crystal & space group & case & theory & remark & result & measured \\
\hline
Re1 Se4 V1 & Cm & - & r2SCAN+rVV10 & - & electronic density of states near the Fermi level (within about 0.2 eV) 0.273 states/eV per atom & - \\
C11b Cr$_{2}$Al & I4/mmm & uniaxial strain ε = +2% along [100] & HSE12 & - & electronic density of states near the Fermi level (within about 0.2 eV) 0.399 states/eV per atom; mean magnitude of the group velocity on the Fermi surface 5.526 10⁵ m/s & - \\
L10 NiPt & - & (100) plane strained biaxially by +2.4%, remaining dimensions unchanged & PBEsol & - & electronic density of states near the Fermi level (within about 0.2 eV) 1.558 states/eV per atom; mean magnitude of the group velocity on the Fermi surface 3.067 10⁵ m/s; DOS spin polarization near E$_{F}$ -53.26 %; highest spin magnetic moment among all atomic sites 0.734 μ_B; strain-induced change in total energy 24.33 meV per atom; average in-plane stress (σ$_{xx}$ + σ$_{yy}$)/2 (tensile > 0) 11.81 GPa & unstrained Ni0.5Pt0.5 (alloy, Fm-3m): ordered moment = 0.28 μB (for Ni, magnetic diffuse neutron scattering) \\
F6 Li2 Tc1 & P$\bar{3}$m1 & - & PBEsol & doubtful: the average over energy may be far from the value at the Fermi level itself, and can even change the other way & electronic density of states near the Fermi level (within about 0.2 eV) 1.768 states/eV per atom & - \\